Calculated properties

Measurements on unstrained K1.5Na0.5CrO4 (P-3m1) find a highest zone-centre phonon of 943.5 cm⁻¹ (powder, 297 K, infrared absorption). At the GGA-PBEsol level, glaserite-type K1.5Na0.5CrO4 ([0001] axis strained by +3%, remaining dimensions unchanged) (remark: without LO-TO splitting) shows a highest Γ-point phonon frequency of 976 cm-1.

As measured, SnO2 (rutile, P42/mnm) has a highest zone-centre phonon of 776 cm⁻¹ (B2g Raman). At the DFT-LDA level, tin dioxide (SnO2) in P3221 (remark: without LO-TO splitting) shows a highest Γ-point phonon frequency of 740 cm-1.

At the PET-MAD-S 1.6 (machine-learned potential) level, ordered W0.75Mo0.25Se3 in P4mm (remark: doubtful: it relaxed to a cell whose proportions differ from the given one's by over 8%; without LO-TO splitting) shows a highest Γ-point phonon frequency of 348 cm-1.

According to GGA-PBEsol, cesium tetrachloropalladate(II) (Cs2PdCl4) in P4/mmm (remark: without LO-TO splitting) has a highest Γ-point phonon frequency of 328 cm-1.

At the PET-OMat-S (machine-learned potential) level, NiRuGe2 in Pmc21 (remark: without LO-TO splitting) shows a highest Γ-point phonon frequency of 273 cm-1.

According to PET-OMAD-S (machine-learned potential), LiPdO6Cl in P312 (remark: without LO-TO splitting) has a highest Γ-point phonon frequency of 716 cm-1.

At the SevenNet-0 (machine-learned potential) level, ordered Sn0.5Si0.5O2 in P2 (remark: without LO-TO splitting) shows a highest Γ-point phonon frequency of 1026 cm-1.

At the PET-OMAD-S (machine-learned potential) level, ordered Si0.5Sn0.5 in P-3m1 (remark: without LO-TO splitting) shows a highest Γ-point phonon frequency of 408 cm-1.

At the MACE-MPA-0 (machine-learned potential) level, Eu2SrIrO6 in Fm-3m (remark: without LO-TO splitting) shows a highest Γ-point phonon frequency of 783 cm-1.

At the PET-OMat-S (machine-learned potential) level, Mn2Co4TlGa in R-3m (remark: without LO-TO splitting) shows a highest Γ-point phonon frequency of 255 cm-1.

According to MACE-MPA-0 (machine-learned potential), Zr2AgInO6 in I-42m (remark: without LO-TO splitting) has a highest Γ-point phonon frequency of 754 cm-1.

At the Stillinger-Weber (force field) level, ordered Hg0.5Zn0.5Te in R3m ((0001) plane strained biaxially by +1.2%) (remark: without LO-TO splitting) shows a highest Γ-point phonon frequency of 263 cm-1.

According to SevenNet-l3i5 (machine-learned potential), Zr3Ge3N8 in R3 (remark: doubtful: it relaxed to a cell whose proportions differ from the given one's by over 8%; without LO-TO splitting) has a highest Γ-point phonon frequency of 761 cm-1.

According to PET-MAD-S 1.6 (machine-learned potential), cubic Laves phase Zn2Hf (remark: without LO-TO splitting) has a highest Γ-point phonon frequency of 279 cm-1.

In experiments on unstrained InSb (F-43m), the highest zone-centre phonon is 179.5 cm⁻¹ (300 K, THz-TDS and far-FTIR reflectivity). According to PET-OMAD-S+D3(BJ) (machine-learned potential), wurtzite indium antimonide ((11-20) plane strained biaxially by +3.6%) (remark: without LO-TO splitting) has a highest Γ-point phonon frequency of 172 cm-1.

At the PET-OMat-S (machine-learned potential) level, Zr4CAs4 in I4/mmm ((001) plane strained biaxially by -2.4%) (remark: without LO-TO splitting) shows a highest Γ-point phonon frequency of 345 cm-1.